Calculated properties

Crystal	Symmetry	System	Method	Remark	Theoretical E_gap [eV]	experimental value
monoclinic Ga₂GeSiO₇	Cm, #8	-	PW91	-	3.12	-
orthorhombic Al₃As₂Sb	Imm2, #44	-2% biaxial strain in the (001) plane	r²SCAN+D3(BJ)	-	1.11	-
hexagonal NaBaBi	P6̄2m, #189	+2.25% biaxial strain in the (0001) plane	PBE+D3(BJ)	-	0.17	-
NbVNi6	C2/m	-1% uniaxial strain along [001]	PBE	-	0.00	-
Hg4STe3	P-4m2	on the lattice of Cd4STe3	PBEsol+D3(BJ)	-	0.00	-
Ga4PAs3	R3m	-	GW (G0W0@PBE)	-	1.62	Ga4PAs3 (alloy, F-43m): band gap = 1.72 eV (film, photoluminescence)
cubic Rb₂SbNbO₆	Fm3̄m, #225	-	GW (G0W0@PBE)	-	3.49	-
β-tetraphosphorus pentasulfide	-	at 1 GPa	r²SCAN+D3(BJ)	-	2.46	-
SbTaP2I2	P-6m2	at 1 GPa	PBEsol	-	0.00	-
tetragonal Sn₃CGe₂	I4̄m2, #119	+1.5% biaxial strain in the (001) plane	PBEsol+D3	-	0.00	-
m-hafnium oxide	-	-	LDA	-	3.85	band gap = 5.8 eV (monoclinic)
trigonal ordered In₀.₂₅Ga₀.₇₅S	P3m1, #156	-	HSE06@PBE	-	2.06	-
enargite-type copper selenophosphate	-	+1% biaxial strain in the (100) plane	mBJ	-	0.58	unstrained Cu3PSe4 (Pmn21): band gap = 1.4 eV (powder, 295 K, diffuse reflectance)
monoclinic Pb₂ZrHfO₆	Cm, #8	on the lattice of Pb2ZrTiO6	vdW-DF2	doubtful	2.71	-
InAl2GaO6	R3	-	HSE06	-	4.97	-
trigonal ordered WS₀.₂₅Se₁.₇₅	P3m1, #156	+3.6% uniaxial strain along [1-100]	PBE+D3(BJ)	-	0.62	-
cubic MoSTe	F4̄3m, #216	-	HSE06	-	0.00	-
anatase titanium dioxide	I4₁/amd, #141	started as anatase	revPBE	-	2.21	band gap = 3.2 eV (anatase)
ilmenite-type silver bismuthate	-	-	RPBE	-	0.00	optical gap = 0.8 eV (diffuse reflectance)
beta-silicon nitride	-	-2.4% biaxial strain in the (0001) plane	revPBE+D3(BJ)	-	3.91	unstrained Si3N4 (amorphous): band gap = 5.0 eV (stoichiometric)
hexagonal Zr₁₀Al₃P₃	P6̄2m, #189	-	r²SCAN	-	0.00	-
ReSSe	-	sheet	PBEsol	-	0.00	-
trigonal K₂PtC₂	P3̄m1, #164	-	GW (G0W0@PBE)	-	1.51	-
orthorhombic Na₂HgGeO₄	Pmm2, #25	at 4.5 GPa	PBE0	-	1.82	-
monoclinic Mg₂Cd₃SeTe₄	Cm, #8	+1.5% uniaxial strain along [010]	PBE	-	1.13	-
tetragonal K2SnBr6	P4/mnc	-2.4% biaxial strain in the (001) plane	PBE+D3	-	1.28	-
trigonal CrCuSeTe	P3m1, #156	+1.6% uniaxial strain along [0001], other dimensions held	PBEsol	-	0.00	-
rutile VO2	P42/mnm	+2% uniaxial strain along [100]	PBEsol	-	0.00	unstrained VO2 (phase not stated): band gap = 0.6 eV (insulating phase)
monoclinic ordered Ge₁.₅Si₁.₅N₄	Pm, #6	+0.75% biaxial strain in the (100) plane	PBE	-	2.97	-
wurtzite boron phosphide	P6₃mc, #186	+3% uniaxial strain along [11-20]	GW (G0W0@PBE)	-	1.33	unstrained BP (zinc blende, F-43m): band gap = 2.0 eV
Rb2VNbO6	Fm-3m	on the lattice of Rb2TaNbO6	HSE06	-	1.49	-
CrBr2	C2/m	at 1.5 GPa	PBEsol0	not the ground state	3.15	-